ordered Si$_{0.5}$Ge$_{0.3}$Sn$_{0.2}$ (space group R3m), (0001) biaxial strain, ε = +0.75% by GFN1-xTB (tight binding) → energy relative to the unstrained cell 1.032 meV/atom, mean in-plane stress, positive in tension 1.008 GPa
pyrite-type CdSe$_2$ (space group Pa$\bar{3}$), (001) biaxial strain, ε = -1% by DFT-PBEsol → computed band gap 0.50 eV
cubic TaKO$_3$, uniaxial [111] strain of -4.5% by PET-OMat-S (machine-learned potential) → volume 12.8 Å³ per atom [experiment: unstrained TaKO3 (Pm-3m): volume 12.69 Å³/atom (298 K, diffraction)]
Al$_4$P$_2$AsSb (space group Pmm2), under an applied pressure of 2 GPa by DFT-PBEsol → volume 22.5 Å³ per atom